- intermetallic Co2Pt2PdNi in C2/m, monoclinic: SevenNet-0 (machine-learned potential) lowest optical phonon frequency at Γ (imaginary shown as negative) 68.46 cm⁻¹
- ordered Zr0.25Ti0.75O2 in C222, orthorhombic, [001] axis strained uniaxially by +1%: DFT (PBE) (remark: doubtful) directionally averaged hole effective mass (harmonic mean) 2.575 m0
- ordered Mg0.2Cd0.8Te in I-4m2, tetragonal: DFT (PBEsol) formation energy per atom -0.47 eV per atom
- zinc-blende AlAs in F-43m, -2% biaxial strain in the (001) plane: DFT (r2SCAN) (remark: without LO-TO splitting) highest optical phonon frequency at Γ 371 cm⁻¹; vs measured: unstrained AlAs (zinc blende, F-43m): highest zone-centre phonon 363 cm⁻¹ (Raman)
- Be in P63/mmc, hexagonal, under 8 GPa pressure: DFT (PBEsol) c-axis resistivity scaling figure of merit (ρ0λ) 24.69 10⁻¹⁶ Ω m²
- hexagonal Li3P, +3% (0001) biaxial strain: PBE+D3 volume per atom 14.7 Å³/atom; vs measured: unstrained Li3P (P63/mmc): volume 14.63 Å³/atom (167 K, diffraction)
- Ge1 Mg1 N2 in P3m1, trigonal, +1.6% biaxial (0001) strain at constant perpendicular cell length: DFT (PBEsol) avg. NN distance rNN 1.890 Å, minimum distance from Mg to its nearest neighbors 2.008 Å, first-shell Mg bond distance (max.) 2.167 Å
- zinc oxide (ZnO) in P4/mmm, tetragonal, -2.4% (001) biaxial strain: hybrid DFT (HSE06) (remark: doubtful: the step to a band edge, which was taken from another method's bands, may not hold here) theoretical smallest direct gap 3.929 eV; vs measured: unstrained ZnO (wurtzite, P63mc): band gap 3.37 eV (bulk)
- Ba1 Ni2 O8 P2 in R-3, rhombohedral, +1% (10-10) biaxial strain: DFT (PBEsol) max. atomic spin moment ms 1.560 μB, strain energy Es 0.797 meV atom⁻¹, half-trace of the in-plane stress tensor (compression negative) 1.430 GPa; vs measured: unstrained Ba1 Ni2 O8 P2 (R-3): ordered moment 2 μB (for Ni, 4.2 K, neutron diffraction)
- CoO in Cmc21: DFT (PBE) max. atomic spin moment ms 2.193 μB; vs measured: CoO (Fm-3m): ordered moment 3.864 μB (for Co, 100 K, neutron powder diffraction)
- Si2GeN4 in P1, +1% uniaxial strain along [010]: DFT (PBEsol) first-shell N bond distance (max.) 1.865 Å, average transverse strain -0.251 %
- manganese zinc oxide (MnZnO2) in Pmc21, orthorhombic, -1% (001) biaxial strain: DFT (PBE) (remark: doubtful) DOS within ~0.2 eV of EF 0.064 states/eV per atom, electron spin polarization in an energy window around EF 75.00 %